Calculated properties

1. Zr₃N₂ [R3̄m, No. 166], -2.4% uniaxial strain along [1-100]: r2SCAN mean strain normal to the load axis 0.605 %
2. Cu₂MgSiSeTe₃ [Cm, No. 8], +2.25% biaxial strain in the (001) plane: mTASK calculated direct gap E_g,dir 1.885 eV
3. rubidium hydrogen sulfide (RbHS) [Cmcm, No. 63], at 3 GPa, started as Ama2: LDA enthalpy difference with respect to the Cmcm structure -0.020 meV per atom
4. Na2Li2SrP2 [R-3m]: PBEsol elastic stiffness constant C13 17.61 GPa, elastic stiffness constant C33 58.55 GPa, elastic stiffness constant C44 27.20 GPa, Poisson's ratio ν_H in the Hill approximation 0.187, longitudinal wave velocity of the polycrystalline aggregate 5.635 km s⁻¹, polycrystalline transverse sound velocity 3.495 km s⁻¹
5. L12 PdNi₃: EAM (force field) longitudinal wave velocity of the polycrystalline aggregate 4.964 km s⁻¹, polycrystalline transverse sound velocity 2.532 km s⁻¹, θ_D from elastic constants 368.8 K
6. ordered Zr₁.₅Ti₁.₅Te₂ [Amm2, No. 38]: r²SCAN+D3(BJ) average distance from Ti to its 10 nearest neighbors 3.073 angstrom
7. CuSc₂Mg₂ [I4/mmm, No. 139], -1.5% uniaxial strain along [100], other dimensions held: HSE06 calculated energy gap 0.00 eV
8. GaInSc₂LuN₅ [Imm2, No. 44]: SevenNet-0+D3(BJ) (machine-learned potential) bulk modulus 191 GPa
9. NbTaAs₂O₁₀ [Amm2, No. 38], on the lattice of TaNbV2O10: r²SCAN+D3(BJ) calculated direct gap E_g,dir 3.595 eV
10. In₃SbP₃As [Amm2, No. 38], on the lattice of In3GaP3As: MACE-MPA-0 (machine-learned potential) (remark: without LO-TO splitting) ω_max(Γ) 336 1/cm
11. barium metaphosphate (BaP₂O₆) [P3̄1m, No. 162], on the lattice of RaP2O6: HSE06 calculated energy gap 6.06 eV
12. TlNa₂Cl₃ [Immm, No. 71]: AK13 orientationally averaged electronic relative permittivity ε_r,∞ 2.570, directionally averaged long-wavelength refractive index 1.603
13. Cs6OTe2 [P-3m1]: HSE06 calculated energy gap 2.59 eV
14. W₃Ta₂Hf [Cmm2, No. 35], on the lattice of TiTa2W3: optPBE-vdW N(E) within ~0.2 eV of E_F 0.905 states/eV per atom
15. InBaN [P4/nmm, No. 129]: PBEsol N(E) within ~0.4 eV of E_F 0.238 states/eV per atom, highest Gamma-point phonon wavenumber of the calculated cell 556.3 1/cm
16. magnesium scandium selenide (MgSc₂Se₄) [R3̄m, No. 166]: PET-OMat-S+D3(BJ) (machine-learned potential) volume 26.6 Å^3/atom
17. MgCd4SSe4 [Imm2]: PBEsol polycrystalline transverse sound velocity 1.764 km s⁻¹, θ_D from elastic constants 197.3 K
18. MoScN₃ [Cmcm, No. 63]: r2SCAN (remark: without LO-TO splitting) ω_max(Γ) 932 1/cm
19. germanium(IV) fluoride (GeF₄) [I4̄3m, No. 217], at 4 GPa: HSE06+D3 lattice parameter a 5.081 angstrom, D_calc 3.762 g/cm³, ⟨d_NN⟩ 1.686 angstrom, shortest F–neighbor distance in the first coordination shell 1.686 angstrom, maximum first-shell bond length around fluorine 1.686 angstrom; vs measured: GeF4 (I-43m) at ambient pressure: a = 5.485 Å (diffraction), density 3.148 g/cm³ (solid)
20. RbHgBiBr5Cl [P1]: LDA (remark: doubtful: it includes the strain energy of another functional's geometry) formation energy referenced to the P312 phases of RbHgBiBr₆ and RbHgBiCl₆ -1.984 meV per atom
21. Au₅Y [P6/mmm, No. 191]: vdW-DF-cx calculated energy gap 0.00 eV
22. CuNiLaCa [Amm2, No. 38]: r2SCAN N(E) within ~0.2 eV of E_F 0.731 states/eV per atom, average Fermi velocity 3.507 10⁵ m/s
23. Ag3Cd2BiO6 [C2/m]: LDA volume 15.3 Å^3/atom
24. YBaNO [P4/mmm, No. 123]: PBEsol volume 17.8 Å^3/atom